Simulation summary

At the DFT (r2SCAN) level, Na6S5O (space group P31m) (-1.5% equibiaxial strain in (0001)) (remark: without LO-TO splitting) shows a top zone-centre optical mode of 679 1/cm.
Experimentally, unstrained CdO (rocksalt, Fm-3m) has a highest zone-centre phonon of 262 cm⁻¹ (infrared measurements). According to MACE-MPA-0 (machine-learned potential), zinc-blende cadmium monoxide (+1% equibiaxial strain in (110)) (remark: without LO-TO splitting) has a top zone-centre optical mode of 306 1/cm.
At the PET-OMat-S (machine-learned potential) level, ordered GaTa0.5Nb0.5N2 (space group P-6m2) (remark: without LO-TO splitting) shows a top zone-centre optical mode of 674 1/cm.
According to DFT (PBE), merenskyite (palladium ditelluride) (+2.4% equibiaxial strain in (0001)) (remark: without LO-TO splitting) has a top zone-centre optical mode of 168 1/cm.
According to DFT (PBEsol), Tl2CdGeTe4 (space group I-42m) (-2% uniaxial strain along [001]) (remark: without LO-TO splitting) has a top zone-centre optical mode of 213 1/cm.
According to DFT (PBEsol), BaHgS2 (barium mercury sulfide) (space group R-3m) (remark: without LO-TO splitting) has a top zone-centre optical mode of 371 1/cm.
At the TPSS level, a sheet of PbI2 (-1% biaxial strain in its plane) (remark: without LO-TO splitting) shows a top zone-centre optical mode of 121 1/cm.
According to DFT (PBEsol), ordered Hf0.5Ti0.5O2 (space group P-4m2) (remark: without LO-TO splitting) has a top zone-centre optical mode of 701 1/cm.
According to MACE-MPA-0 (machine-learned potential), FeCoF2Cl2 (space group Cmmm) (remark: without LO-TO splitting) has a top zone-centre optical mode of 375 1/cm.
At the DFT (PBEsol) level, CdZn3SO3 (space group Pm) (+0.75% equibiaxial strain in (001)) (remark: without LO-TO splitting) shows a top zone-centre optical mode of 527 1/cm.
At the r2SCAN+D3(BJ) level, SnGeS2Se2 (space group Pm) (remark: without LO-TO splitting) shows a top zone-centre optical mode of 342 1/cm.
At the MACE-MPA-0 (machine-learned potential) level, IrCo4 (space group I4/mmm) (remark: without LO-TO splitting) shows a top zone-centre optical mode of 219 1/cm.
At the DFT (PBEsol) level, cubic caesium lead triiodide (pressurized to 0.5 GPa) (remark: without LO-TO splitting) shows a top zone-centre optical mode of 88 1/cm.
According to SevenNet-0 (machine-learned potential), CuGaF4 (copper gallium fluoride) (space group R-3m) (remark: without LO-TO splitting) has a top zone-centre optical mode of 455 1/cm.
In experiments on unstrained NaO4I (I41/a), the highest zone-centre phonon is 847.3 cm⁻¹ (powder, 293 K, Raman). According to DFT (LDA), NaO4I (space group I41/a) (-1.2% [110] uniaxial strain) (remark: without LO-TO splitting) has a top zone-centre optical mode of 826 1/cm.
At the MACE-MPA-0 (machine-learned potential) level, AuMn2TiO4 (space group Pmmm) (remark: without LO-TO splitting) shows a top zone-centre optical mode of 603 1/cm.
According to DFT (PBE), a 2D slab of ZnGeBr6 (remark: without LO-TO splitting) has a top zone-centre optical mode of 250 1/cm.
According to GFN1-xTB (tight binding), ordered In0.5Ga0.5N (space group P-4m2) (-2% equibiaxial strain in (001)) (remark: without LO-TO splitting) has a top zone-centre optical mode of 450 1/cm.
At the rigid-ion Morse (force field) level, ordered Mg0.75Zn0.25O (space group Cmmm) (-2% equibiaxial strain in (001)) (remark: without LO-TO splitting) shows a top zone-centre optical mode of 732 1/cm.
According to DFT (PBEsol), ordered CdGe0.5Si0.5O3 (space group R3) (remark: without LO-TO splitting) has a top zone-centre optical mode of 716 1/cm.
At the PET-OMat-S (machine-learned potential) level, a 2D slab of ZrPtS2Se2 (isotropic in-plane strain of +1.5%) (remark: without LO-TO splitting) shows a top zone-centre optical mode of 349 1/cm.
At the MACE-MPA-0+D3(BJ) (machine-learned potential) level, Li2MgTa2O7 (lithium magnesium tantalum oxide) (space group I4/mmm) (remark: without LO-TO splitting) shows a top zone-centre optical mode of 858 1/cm.
According to SevenNet-l3i5 (machine-learned potential), Th3Si2 (space group P4/mbm) (+2% biaxial strain in the (100) plane) (remark: without LO-TO splitting) has a top zone-centre optical mode of 294 1/cm.
At the MACE-MPA-0 (machine-learned potential) level, Sr2ScTaO6 (strontium scandium tantalum oxide) (space group P4/mmm) (remark: without LO-TO splitting) shows a top zone-centre optical mode of 786 1/cm.